Simulation summary

[rev-vdW-DF2] LiSbO2 (space group P4mm): mean atomic volume = 14.6 Å3/atom
[MACE-MPA-0 (machine-learned potential)] Co3NiGe2 (space group Pm): mean atomic volume = 11.6 Å3/atom
[SevenNet-0 (machine-learned potential)] Sn2SiGeO8 (space group Immm): mean atomic volume = 10.7 Å3/atom
[DFT-PBE] HfMoN2 (space group P-6m2): mean atomic volume = 10.9 Å3/atom
[DFT-PBE] MgPbSSe (space group R3m): mean atomic volume = 23.9 Å3/atom
[DFT-r2SCAN] TiS2 (space group Pca21): mean atomic volume = 17.4 Å3/atom; vs experiment: TiS2 (C2/m): volume 39.12 Å³/atom (diffraction)
[DFT-PBEsol] ordered ZnSe0.5Te0.5 (space group P3m1): mean atomic volume = 25.2 Å3/atom
[DFT (LDA)] Al4As3Sb (space group Pmm2): mean atomic volume = 23.8 Å3/atom
[DFT-r2SCAN] MnCoAlSi (space group F-43m): mean atomic volume = 10.9 Å3/atom
[DFT-PBE] trigonal tellurium (space group P3_121): mean atomic volume = 34.8 Å3/atom; vs experiment: volume 33.94 Å³/atom (diffraction)
[DFT-PBE] BaSrMgWO6 (space group F-43m): mean atomic volume = 13.3 Å3/atom
[MACE-MPA-0+D3(BJ) (machine-learned potential)] In2BPAs2 (space group I-4m2): mean atomic volume = 22.4 Å3/atom
[PET-OMat-S (machine-learned potential)] MgZn3SSeTe2 (space group Pm): mean atomic volume = 26.5 Å3/atom
[DFT-PBEsol] Si2GeSn (space group P3m1): mean atomic volume = 23.9 Å3/atom
[DFT-r2SCAN] CsSbO3 (space group Pm-3m): mean atomic volume = 14.1 Å3/atom
[DFT-PBE] Ag3Sn (space group Pmmn): mean atomic volume = 19.4 Å3/atom; vs experiment: volume 18.49 Å³/atom (diffraction)